{"formula": "MoVC2", "sg": "P-3m1", "case": "(10-10) facet, 12.4 Å film", "xc": "r²SCAN+D3(BJ)-ATM", "work function [eV]": 4.58}
{"formula": "TaCoAl2", "sg": "P4/mmm", "xc": "DFT-PBEsol", "elastic Debye temperature [K]": 462.6}
{"formula": "Ti3MnPd4", "sg": "P4/mmm", "case": "neutral Ti-site vacancy (8-fold site), 32-atom cell", "xc": "DFT-PBEsol", "density of states within about 0.4 eV of the Fermi level [states/eV per atom]": 0.694}
{"formula": "MoRh4Pt4", "sg": "I4/mmm", "case": "(100) surface, 12.2 Å film", "xc": "MS-B86bl", "remark": "doubtful: it includes the strain energy of another functional's geometry", "surface energy [J/m²]": 2.54}
{"formula": "P4SeS5", "sg": "P1", "xc": "PBE0-1/3", "remark": "doubtful: it includes the strain energy of another functional's geometry", "energy of mixing from P2S3 and P2Se3 in the P21/c structure [meV/atom]": 1.547}
{"formula": "Pd25Ge9", "sg": "P-3", "case": "substitutional Sb impurity at the Ge site (8-fold site), 1 in 9", "xc": "r²SCAN+SOC", "density of states within about 0.4 eV of the Fermi level [states/eV per atom]": 0.400}
{"formula": "Cd4ZnSe5", "sg": "R3m", "xc": "PET-OMat-S (machine-learned potential)", "bulk modulus [GPa]": 46}
{"formula": "BaAu2SnSb", "sg": "I-4m2", "case": "(100) facet, 4.7 Å film", "xc": "PET-OMAD-S (machine-learned potential)", "surface energy [J/m²]": 0.56}
{"formula": "Ca2CoC2N2", "sg": "Ibam", "case": "substitutional Ga impurity at the Co site, 1 in 4", "xc": "r²SCAN+rVV10", "substitution energy [eV]": 2.55}
{"formula": "V3S4", "sg": "C2/m", "xc": "DFT-PBEsol", "volume [Å³ per atom]": 14.7, "expt.": "volume 15.62 Å³/atom (diffraction)"}
{"formula": "Ba2Y2Bi2S", "sg": "I4/mmm", "case": "(100) surface, 12.9 Å film", "xc": "r²SCAN+SOC", "work function [eV]": 2.61}
{"formula": "Ga5Al2As5Sb2", "sg": "P1", "case": "substitutional Hg impurity at the Ga site (site 1 of 5), 1 in 10", "xc": "r²SCAN+SOC", "remark": "doubtful: it includes the strain energy of another functional's geometry", "substitution energy [eV]": 1.33}